{"formula": "Sb2Sr2CaCu2O8", "sg": "I4/mmm, No. 139", "xc": "HSE06", "computed VBM–CBM gap [eV]": 0.00}
{"formula": "Cu2MgO4", "sg": "I4_1/a, No. 88", "case": "pressure: 1.5 GPa", "xc": "WC", "cell volume per atom [Å3/atom]": 9.6}
{"formula": "CuAu-ordered AgInSe2", "sg": "P-4m2", "case": "+3% biaxial strain in the (110) plane", "xc": "GGA-PBEsol", "lowest ω_opt(Γ) (< 0 if imaginary) [cm⁻¹]": 33.95}
{"formula": "CdI2-type PtSe2", "xc": "optB88-vdW", "remark": "doubtful: it relaxed to a cell whose proportions differ from the given one's by over 8%", "compression modulus [GPa]": 43}
{"formula": "Ga2Ni9Nb", "sg": "P4/mmm, No. 123", "case": "(001) biaxial strain, ε = -1%", "xc": "PET-OMat-S (machine-learned potential)", "strain energy per atom [meV per atom]": 1.918, "average in-plane stress (tensile positive) [GPa]": -2.663}
{"formula": "SnSi3CGe3", "sg": "Pmm2", "case": "-1.2% biaxial strain in the (001) plane", "xc": "r²SCAN", "cell volume per atom [Å3/atom]": 19.1}
{"formula": "Al4NiCoRu2", "sg": "R-3m, No. 166", "xc": "GGA-PBEsol", "enthalpy of formation [eV per atom]": -0.68}
{"formula": "SnPb2S3", "sg": "I4/mmm, No. 139", "case": "pressure: 1 GPa", "xc": "GGA-PBEsol", "lattice parameter a [Å]": 4.110, "unit cell dimension c [Å]": 17.44, "density ρ [g/cm3]": 7.097, "⟨d_NN⟩ [Å]": 2.873, "mean bond length between the S site and its 6 nearest neighbours [Å]": 2.906}
{"formula": "ScBiSTe2", "sg": "R3m, No. 160", "xc": "MACE-MPA-0+D3(BJ) (machine-learned potential)", "compression modulus [GPa]": 36}
{"formula": "Na2MoO4", "sg": "Fd-3m", "case": "-1% biaxial strain in the (001) plane", "xc": "BLYP", "strain energy per atom [meV per atom]": 0.958, "average in-plane stress (tensile positive) [GPa]": -1.089}
{"formula": "ordered Si0.5Ge0.5", "sg": "P-6m2, No. 187", "case": "+2.4% biaxial strain parallel to (10-10), zero out-of-plane strain", "xc": "CHGNet 0.3.0 (machine-learned potential)", "strain energy per atom [meV per atom]": 8.804, "average in-plane stress (tensile positive) [GPa]": 2.554}
{"formula": "Ni2PdPt", "sg": "C2/m, No. 12", "case": "+1% uniaxial strain parallel to [100]", "xc": "GGA-PBEsol", "longest Pd–X distance (X = first-shell neighbor) [Å]": 2.662, "average lateral strain [%]": -0.276}
{"formula": "wurtzite GaP", "sg": "P6_3mc, No. 186", "xc": "GGA-PBE", "cell volume per atom [Å3/atom]": 20.9, "experiment": "GaP (F-43m): volume = 20.24 Å³/atom (diffraction)"}
{"formula": "ZrTi", "sg": "Pm-3m", "case": "at 5 GPa", "xc": "rSCAN", "computed VBM–CBM gap [eV]": 0.00}
{"formula": "SrHfTa2O8", "sg": "Cm", "case": "+1.5% biaxial strain in the (001) plane", "xc": "PW91", "computed VBM–CBM gap [eV]": 3.25}
{"formula": "Pt2VSi2Ge", "sg": "Fmmm, No. 69", "xc": "GGA-PBE", "cell volume per atom [Å3/atom]": 17.2}
{"formula": "NaLuSSe", "sg": "I4_1md, No. 109", "case": "+1.5% uniaxial strain parallel to [110]", "xc": "r2SCAN+D3(BJ)-ATM", "remark": "without LO-TO splitting", "maximum zone-center phonon frequency (no LO-TO splitting) [cm⁻¹]": 271}
{"formula": "ordered In0.5Al0.5N", "sg": "P3m1, No. 156", "case": "(0001) biaxial strain, ε = -0.8%", "xc": "GLLB-SC", "computed minimum vertical band gap [eV]": 2.001, "experiment": "In0.5Al0.5N (alloy, wurtzite, P63mc): optical gap = 2.56 eV (film, sputtered on sapphire, degenerate n-type 10^20-10^21 cm-3, Burstein-Moss shifted)"}
{"formula": "L12 Ni3Co", "xc": "GGA-PBEsol", "density of states N(E) averaged over approximately E_F ± 0.2 eV [states/eV per atom]": 1.522, "average Fermi velocity [10⁵ m/s]": 2.323, "spin polarisation near the Fermi level [%]": -79.71, "largest on-site spin moment [μB]": 1.675, "relative energy vs. the R-3m polymorph [meV per atom]": 18.42, "experiment": "Ni3Co (alloy, Fm-3m): ordered moment = 1.9 μB (for Co, neutron diffuse scattering)"}
{"formula": "Fe2BiTiO6", "sg": "R3, No. 146", "case": "(0001) biaxial strain, ε = +1%", "xc": "GGA-PBEsol", "lattice parameter a [Å]": 5.322, "unit cell dimension c [Å]": 13.88, "density ρ [g/cm3]": 6.796, "⟨d_NN⟩ [Å]": 1.992, "shortest center-to-vertex distance in the Ti coordination polyhedron [Å]": 1.944, "longest Ti–X distance (X = first-shell neighbor) [Å]": 2.051}
{"formula": "HfCs2Cl6", "sg": "Fm-3m, No. 225", "xc": "MACE-MPA-0 (machine-learned potential)", "cell volume per atom [Å3/atom]": 34.9}
{"formula": "WO3", "sg": "P4/nmm, No. 129", "xc": "r²SCAN", "Hill shear modulus [GPa]": 98.70, "VRH Young's modulus [GPa]": 248.1, "ν_VRH": 0.257, "polycrystalline longitudinal sound velocity [km s⁻¹]": 6.614, "transverse sound velocity v_t of the polycrystalline aggregate [km s⁻¹]": 3.783, "Debye temperature (elastic) [K]": 519.8, "experiment": "WO3 (phase not stated): Debye temperature = 380 K (1 to 55 K, calorimetric, heat capacity)"}
{"formula": "WVSSe3", "sg": "P3m1, No. 156", "case": "(0001) biaxial strain, ε = +3%", "xc": "PBE+D3(BJ)", "cell volume per atom [Å3/atom]": 19.8}
{"formula": "CrN", "sg": "I4/mmm, No. 139", "case": "+2.25% [110]/[001] shear strain", "xc": "GGA-PBEsol", "net magnetic moment μ [μB/atom]": 0.00}